First-principles data

In experiments on BiInO3 (Pna21), the volume is 13.99 Å³/atom (diffraction). Within DFT-r2SCAN, orthorhombic perovskite bismuth indate in Pna2<sub>1</sub> is found to have a mean atomic volume of 14.2 Å³/atom.